Calculated properties

Calculations on tetragonal Rb<sub>2</sub>Ca<sub>2</sub>SbBi in No. 99 (-3% axial strain in the [100] direction) with r2SCAN meta-GGA yield a wavenumber of the lowest-lying optical phonon at the Brillouin zone centre (negative if imaginary) of 46.67 cm-1, a mean high-frequency relative permittivity of 5.716 and a long-wavelength index of refraction (isotropic average) of 2.391.
In the lab, unstrained BaO (Fm-3m) shows a highest zone-centre phonon of 146 cm⁻¹ (infrared TO mode). Calculations on B8 BaO (+1.2% axial strain in the [1-100] direction) with r2SCAN meta-GGA (remark: without LO-TO splitting) yield an ω<sub>max</sub>(Γ) of 431 cm-1.
With DFT (PBEsol), we obtain for orthorhombic Cs<sub>2</sub>H<sub>2</sub>FCl<sub>3</sub> in No. 42 (remark: without LO-TO splitting) an ω<sub>max</sub>(Γ) of 2605 cm-1.
Calculations on rhombohedral Ag<sub>8</sub>SeF<sub>6</sub> in No. 148 with SevenNet-0 (machine-learned potential) yield a wavenumber of the lowest-lying optical phonon at the Brillouin zone centre (negative if imaginary) of 12.08 cm-1.
Calculations on tetragonal CaAu<sub>2</sub>In in No. 123 with HSE06 hybrid DFT yield a Debye temperature from elastic constants of 177.8 K.
With HSE06 hybrid DFT, we obtain for AuCd-type MoPt a D(E) averaged from about 0.2 eV below to about 0.2 eV above E<sub>F</sub> of 0.419 states/eV per atom and an avg. Fermi velocity v<sub>F</sub> of 5.546 10⁵ m/s.
Calculations on triclinic ordered Cs<sub>0.25</sub>K<sub>0.75</sub>HO in No. 1 with SevenNet-0 (machine-learned potential) yield a heat of formation of -1.3 eV per atom.
Calculations on monoclinic Ca<sub>3</sub>Al<sub>2</sub>As<sub>4</sub> in No. 15 ((010) in-plane biaxial strain of +1.2%) with PET-MAD-S 1.6 (machine-learned potential) yield a wavenumber of the lowest-lying optical phonon at the Brillouin zone centre (negative if imaginary) of 64.14 cm-1.
Calculations on rhombohedral Pb<sub>3</sub>Zn<sub>2</sub>Te<sub>5</sub> in No. 160 with rVV10 yield a cell volume per atom of 34 Å^3/atom.
Calculations on trigonal CsK<sub>2</sub>F<sub>3</sub> in No. 164 with DFT (PBEsol) (remark: without LO-TO splitting) yield an ω<sub>max</sub>(Γ) of 273 cm-1.
With r2SCAN meta-GGA, we obtain for tetragonal Ti<sub>2</sub>NbN<sub>3</sub> in No. 139 (remark: without LO-TO splitting) an ω<sub>max</sub>(Γ) of 606 cm-1.
With MACE-MPA-0 (machine-learned potential), we obtain for In4GaP3As2 in R3m a single-crystal elastic constant C44 of 22.27 GPa, a ν<sub>H</sub> of 0.314, an estimated Vickers hardness (empirical correlation) of 3.855 GPa, an aggregate compressional wave velocity V<sub>P</sub> of 4.430 km s⁻¹, an isotropic aggregate V<sub>S</sub> of 2.308 km s⁻¹ and a Debye temperature from elastic constants of 257.1 K.
Calculations on ScBi3As4O16 in P2 with HSE06 hybrid DFT yield an orientationally averaged effective hole mass (harmonic average) of 0.839 m_e and a ΔH<sub>mix</sub> relative to BiAsO<sub>4</sub> (Pbcn) and ScAsO<sub>4</sub> (Pbcn) of 15.41 meV/atom.
As measured, unstrained SnS (Pnma) has a thermal conductivity of 1.23 W/(m K) (polycrystal, 295 K, less the electrons' part, laser flash). With DFT (PBEsol), we obtain for herzenbergite (SnS) (-2% axial strain in the [001] direction) (remark: doubtful: it relaxed to a cell whose proportions differ from the given one's by over 8%) a wavenumber of the lowest-lying optical phonon at the Brillouin zone centre (negative if imaginary) of 34.90 cm-1, an orientation-averaged phonon thermal conductivity at 300 K of 1.947 W/mK and a lattice thermal conductivity (κ<sub>xx</sub> + κ<sub>yy</sub> + κ<sub>zz</sub>)/3 at 300 K with one isotope per element of 1.969 W/mK.
With HSE06 hybrid DFT, we obtain for MoP2 in Cmc21 (-1.5% uniaxial strain along [100]) a wavenumber of the lowest-lying optical phonon at the Brillouin zone centre (negative if imaginary) of 226.5 cm-1.
With HSE06 hybrid DFT, we obtain for tetragonal Ca<sub>2</sub>HgNSb in No. 123 (remark: without LO-TO splitting) an ω<sub>max</sub>(Γ) of 447 cm-1.